Formula, Symmetry, Functional, Volume [Å³ per atom], experiment
tetragonal Hf2CuSi2PSe, "P4/nmm, no. 129", r²SCAN+rVV10, 16.2, -
orthorhombic Cs2ZnBe2Te4, "Ibam, no. 72", r²SCAN+rVV10, 31.6, -
tetragonal GdZr6TaO16, "I-4m2, no. 119", r²SCAN, 11.4, -
tetragonal Ba3Cu2ScInO5Te2, "I4mm, no. 107", HSE, 18.9, -
hexagonal ordered W0.75Mo0.25C, "P-6m2, no. 187", GGA-PBEsol, 10.3, -
tetragonal TiCoRu2B, "P4/mbm, no. 127", r²SCAN, 11.9, -
rynersonite (CaTa2O6), -, r²SCAN, 12.4, volume 12.41 Å³/atom (diffraction)
monoclinic GaAl15C4O16, "Pm, no. 6", r²SCAN, 12.5, -
Cu16Zn8Ge7TeS32, P-4, r²SCAN, 18.8, -
monoclinic AcVO4, "P2_1/c, no. 14", r²SCAN, 14.9, -
LaN, F-43m, r²SCAN, 22.0, LaN (Fm-3m): volume 18.30 Å³/atom (diffraction)
NiHfF7, P2/c, r²SCAN+rVV10, 11.5, -
rhombohedral Zr5CN4, "R-3m, no. 166", GGA-PBEsol, 12.0, -
BaNiC2, P4/mmm, r²SCAN, 21.2, -
tetragonal La2ThAlC, "P4/mmm, no. 123", r²SCAN, 27.4, -
triclinic AlPO4, "P-1, no. 2", r²SCAN+U+rVV10, 13.9, AlPO4 (P3121): volume 12.86 Å³/atom (diffraction)
trigonal Nb2CTeSe, "P321, no. 150", r²SCAN+rVV10, 19.1, -
BaCaTe2, P-3m1, r²SCAN+rVV10, 37.3, -
La27As22Te7, C2/m, r²SCAN+rVV10, 31.4, -
PbCl2-type ZrSb2, -, r²SCAN, 24.3, ZrSb2 (Pnnm): volume 24.13 Å³/atom (diffraction)
HgBe3Te4, I-42m, r²SCAN+rVV10, 25.0, -
cubic Ti4Re2O, "Fd-3m, no. 227", r²SCAN, 14.1, -
orthorhombic Nb4W2AuHg, "Pmma, no. 51", r²SCAN, 17.6, -
Sn5Te6, R-3m, r²SCAN, 32.7, -